Within DFT-PBE, niobium nitride (NbN) (#109) is found to have a cell volume per atom of 11.0 A^3/atom. As measured, NbN (Fm-3m) has a volume of 10.47 Å³/atom (diffraction).
NaCl-type SnSe was studied in DFT-HSE06, where its theoretical band gap equals 0.22 eV. When SnSe (layered orthorhombic, Pnma) is measured, the band gap is 0.86 eV (298 K).
Within DFT-PBE, titanium niobium oxide (TiNbO4) (#30) is found to have a density of states within about 0.4 eV of the Fermi energy of 0.539 states/eV per atom, a spin polarization ratio near the Fermi energy of 39.01 % and a maximum local spin moment of 0.359 μB.
WMoSe4 (Pmmn) was studied in rev-vdW-DF2, where its cell volume per atom equals 20.6 A^3/atom.
A neutral H interstitial in CuH (P63mc) (48-atom cell, Cu-rich) was studied in vdW-DF2 (remark: doubtful: it includes the strain energy of another functional's geometry), where its E_f equals 2.39 eV.
Within DFT-PBEsol, a neutral vacancy on the phosphorus sublattice (VP) (site 3 of 3) in B6P5N (#8) (36 atoms per supercell, pure elements as reference) is found to have an E_f of 4.89 eV.
monoclinic GaInO3 (1 0 0) (#12) (19.1 Å thick film) was studied in PBEsol+D3, where its electron affinity χ equals 5.17 eV.
Within DFT-PBE, a (1 1 0)-oriented surface of lanthanum iridium phosphide (LaIrP) (#109) (7.3 Å thick film) is found to have a WF of 3.15 eV.
FeB-type TiSi (0 0 1) (#62) (7.4 Å thick film) was studied in PET-OMAD-S (machine-learned potential), where its surface energy equals 2.49 J m-2.
Within HSE06@PBE, a (0 1 0)-oriented surface of cadmium arsenide (CdAs) (#61) (7.8 Å thick film) is found to have an ionization potential (IP) of 4.91 eV.
Within PET-OMAD-S (machine-learned potential), Sn7Ge (P-43m) is found to have a B0 of 40 GPa.
Within MEAM (force field), the (10-11) surface of CoAl (R-3m) (7.0 Å film) is found to have a surface energy of 1.35 J m-2.
Within DFT (LDA), an ultrathin sheet of BiSbS2I2 (#26) (2 layers thick) is found to have an electron affinity χ of 4.87 eV.
Within HSE06@PBE, ZnCd2S2Se (0 1 0) (#44) (6.1 Å thick film) is found to have an ionization potential (IP) of 6.15 eV.
A (100) film of NbWGe2Si2 (about 12 Å thick (on the ordered crystal's own axes), with Hf for the outermost Ge) was studied in DFT-PBEsol, where its density of states within about 0.2 eV of the Fermi energy equals 0.554 states/eV per atom.
ordered Sn0.5Si0.5O2 (#14) was studied in rigid-ion Morse (force field), where its cell volume per atom equals 10.1 A^3/atom.
Within DFT-PBEsol, a (0 1 0)-oriented surface of strontium tin sulfide (SrSnS3) (#62) (5.8 Å thick film) is found to have a surface energy of 0.54 J m-2.
Within DFT-PBEsol, the (010) surface of CoNiGeSi (Pmn21) (15.8 Å film) is found to have an average nearest-neighbor distance of 2.288 Å, a film thickness (nucleus to nucleus) of 14.97 Å and a shortest interatomic distance of 2.240 Å.
Within DFT-PBEsol, a neutral vanadium antisite on the tantalum site in Ta-V-Mo compound TaV4Mo (#216) (calculated in a cell of 24 atoms) is found to have a density of states within about 0.4 eV of the Fermi energy of 0.718 states/eV per atom.
Within MACE-MPA-0+D3(BJ) (machine-learned potential), ordered GaP0.6As0.4 (#119) is found to have a cell volume per atom of 21.3 A^3/atom.
Within PBE+D3(BJ), an ultrathin sheet of niobium iron selenide (Nb4FeSe8) (#12) (1-layer) is found to have a cleavage energy of 0.61 J m-2.
As substituting for Se (next to 3 Nb) in VNbSe2S2 (P3m1) (1 in 8) was studied in vdW-DF-cx (remark: doubtful: it includes the strain energy of another functional's geometry), where its ΔE_sub equals 1.13 eV.
An ultrathin sheet of BN (#187) (3 layers thick) was studied in rev-vdW-DF2 (remark: doubtful: differences from other cells or methods may come from unequal k-meshes, smearings or other settings), where its theoretical band gap equals 4.38 eV. In experiments on BN (P-6m2), the optical gap is 6.1 eV (film, 1 layer, 10 K, deep-UV reflectance and photoluminescence).
ordered In0.6Ga0.4Sb (#5) was studied in DFT-PBEsol (remark: without LO-TO splitting), where its ω_max(Γ) equals 202 cm⁻¹.